DFT results

## La2Zr2O5Te2 [I4/mmm], at 3 GPa
r2SCAN results
average volume per atom: 19.9 Å³ per atom

## ordered Ta<sub>2.5</sub>Nb<sub>0.5</sub>Ru [I4/mmm]
PET-OMAD-S (machine-learned potential) results
average volume per atom: 16.5 Å³ per atom

## ordered Sr<sub>0.5</sub>Ca<sub>0.5</sub>Rh<sub>2</sub>Sn<sub>2</sub> [Cmmm], +3% uniaxial strain along [001]
HSE06 results
average volume per atom: 22.3 Å³ per atom

## Ti<sub>6</sub>Zr<sub>3</sub>CN<sub>2</sub> [C2/m]
HSE06 results
mean density of states in a window of roughly ±0.4 eV centred on E<sub>F</sub>: 0.467 states/eV per atom

## Zn3Si [P63/mmc]
PBEsol results
remark: doubtful: the cell is unstable against strain in DFT
elastic constant C<sub>11</sub>: 78.20 GPa
elastic constant C<sub>12</sub>: 128.0 GPa
elastic constant C<sub>13</sub>: 72.15 GPa
elastic constant C<sub>33</sub>: 88.87 GPa
elastic constant C<sub>44</sub>: -15.41 GPa

## C<sub>2</sub>I<sub>4</sub>S<sub>2</sub> [P2<sub>1</sub>/c]
rVV10 results
average volume per atom: 30.1 Å³ per atom

## Ni<sub>3</sub>Ca [R-3m]
PBEsol results
average volume per atom: 16.2 Å³ per atom

## gadolinium oxyfluoride [R-3m]
HSE06 results
average volume per atom: 13.9 Å³ per atom

## CaScAu2Ga2 [P-3m1]
LDA results
average volume per atom: 19.0 Å³ per atom

## Nb2MnVPt4 [Cmmm]
PBEsol+DMFT results
maximum PM-phase persistent d-shell moment: 3.143 μ_B
largest instantaneous d-electron local moment: 3.407 μ_B

## CsGaCdBr6 [P312]
r2SCAN results
lowest zone-center optical phonon frequency (negative if imaginary): 36.00 cm⁻¹

## c-boron nitride, +3.6% uniaxial strain along [001], other dimensions held
non-SCC DFTB (tight binding) results
remark: without LO-TO splitting
highest Γ-point phonon frequency: 828 cm⁻¹
experiment: unstrained BN (zinc blende (cubic), F-43m): highest zone-centre phonon 1056 cm⁻¹ (Raman scattering)

## CdCu<sub>2</sub>GeS<sub>2</sub>Se<sub>2</sub> [Fmm2]
HSE12+SOC results
computed electronic band gap: 1.52 eV

## magnesium metaphosphate [P-31m]
HSE06 results
computed electronic band gap: 8.44 eV

## Cr<sub>3</sub>Sr<sub>2</sub>As<sub>2</sub>O<sub>2</sub> [I-4m2]
r2SCAN results
mean density of states in a window of roughly ±0.2 eV centred on E<sub>F</sub>: 0.351 states/eV per atom
spin polarisation near the Fermi level: 21.62 %
largest atomic spin magnetic moment: 3.357 μ_B
experiment: Cr3Sr2As2O2 (I4/mmm): ordered moment 2.19 μB (for Cr, 4 K, neutron powder diffraction)

## LiIBr2 [R-3m]
r2SCAN results
CBM effective mass: 0.37 m0

## platinum digermanide [Pnnm]
BEEF-vdW results
average volume per atom: 18.6 Å³ per atom
experiment: volume 17.39 Å³/atom (diffraction)

## PbCs<sub>2</sub>S<sub>2</sub>O<sub>8</sub> [R-3m]
LDA results
orientationally averaged effective hole mass (harmonic average): 2.466 m0

## Mo<sub>2</sub>NbSe<sub>2</sub>Te<sub>4</sub> [P3m1], -3% biaxial strain in the (0001) plane
r²SCAN+rVV10 results
relative change in the (0001) interplanar spacing: 1.340 %

## Sn<sub>2</sub>TiSe<sub>6</sub> [P-31m], on the lattice of TiSn2S6
r²SCAN+D3(BJ) results
lowest zone-center optical phonon frequency (negative if imaginary): -59.59 cm⁻¹

## 2H-tungsten diselenide
v2-sregTM results
computed electronic band gap: 1.01 eV
experiment: band gap 1.2 eV (n-type)

## antiperovskite Mg3NAs [Pm-3m]
PBEsol results
arithmetic mean of the Voigt and Reuss shear moduli: 75.65 GPa
Hill-averaged Young's modulus: 178.2 GPa
elastic constant C<sub>11</sub>: 184.6 GPa
elastic constant C<sub>12</sub>: 45.96 GPa
elastic constant C<sub>44</sub>: 80.21 GPa

## GaAl4N2As3 [I-4m2]
r2SCAN results
formation energy per atom: -0.62 eV atom⁻¹

## γ-indium monoselenide, -1.2% biaxial strain in the (0001) plane
r²SCAN+D3(BJ) results
lattice constant a: 3.975 Å
unit cell dimension c: 25.53 Å
crystallographic density D<sub>x</sub>: 5.526 g/cc
nearest-neighbor distance averaged over all atoms: 2.633 Å
min. In–1NN distance: 2.633 Å
distance from In to its farthest first-shell neighbor: 2.784 Å
experiment: unstrained InSe (gamma polytype, rhombohedral, R3m): a = 4.002, c = 24.961 Å (X-ray diffraction); unstrained InSe (rhombohedral, R3m): density 5.53 g/cm³